| Compound | Space group | Case | experiment | Functional | Remark | Result |
|---|---|---|---|---|---|---|
| SnGeSe2 | Pmc2_1 | two-dimensional structure, layer count 3 | - | rev-vdW-DF2 | - | mean nearest-neighbour (NN) spacing 2.640 Å; thickness t measured between outermost atomic centres 14.10 Å; mean interlayer distance 5.625 Å |
| Mg2Cs4SbAsI2 | P1 | - | - | AM05 | doubtful: it includes the strain energy of another functional's geometry | ΔE_mix vs. Ima2 Cs2MgAsI and Ima2 Cs2MgSbI -0.543 meV per atom |
| PdPtGeSi | Pmn2_1 | (100) slab, film thickness 5.3 Å | - | PBE | - | average DOS within approximately ±0.2 eV of the Fermi level 0.451 states/eV per atom |
| AlGaInP3 | P3m1 | (11-20) slab, film thickness 7.9 Å | - | PBEsol | - | ionisation energy 5.47 eV |
| D022 Al3Ti | - | (100) slab, film thickness 9.6 Å | - | LDA | - | average DOS within approximately ±0.2 eV of the Fermi level 0.726 states/eV per atom |
| Al2NP | P3m1 | (11-20) slab, film thickness 3.5 Å | - | PBE+D3 | doubtful: it includes the strain energy of another functional's geometry | specific surface energy 0.55 J/m² |
| Al2Ga4InYN8 | Cm | - | - | RPBE | doubtful: it includes the strain energy of another functional's geometry | ΔH_f -0.47 eV atom⁻¹ |
| CuPt-ordered AlInP2 | R3m | (11-20) slab, film thickness 6.0 Å | - | PBEsol | - | ionisation energy 5.49 eV |
| Na2CdSn | P63/mmc | neutral Cd-on-Sn antisite, 32-atom cell | - | PBEsol | - | mean radial displacement of the defect's first coordination shell (positive outward) -0.037 Å; largest displacement magnitude among host-lattice atoms 0.037 Å |
| hcp Li | - | - | - | WC | - | average DOS within approximately ±0.4 eV of the Fermi level 0.474 states/eV per atom |
| cubic NbSrO3 | - | - | NbSrO3 (Pnma): volume = 13.07 Å³/atom (diffraction) | r²SCAN | - | volume per atom 13.2 Å3/atom |
| Ge3Si3N8 | Cc | Sb_Ge center (site 2 of 3), substitution level 1/6 | - | LDA | doubtful: it includes the strain energy of another functional's geometry | energy of substitution 3.91 eV |